Q: What does DFT-PBEsol give for lithium zinc phosphide (F4̄3m, no. 216) (under 4 GPa) (remark: without LO-TO splitting)?
A: The highest phonon wavenumber at q = 0 (without LO–TO splitting) is 409 cm⁻¹.
Experiment gives LiZnP (F-43m) at ambient pressure a highest zone-centre phonon of 363 cm⁻¹ (Raman scattering).

Q: What does DFT-PBEsol give for AlWCN (P3m1, no. 156) (remark: without LO-TO splitting)?
A: The highest phonon wavenumber at q = 0 (without LO–TO splitting) is 760 cm⁻¹.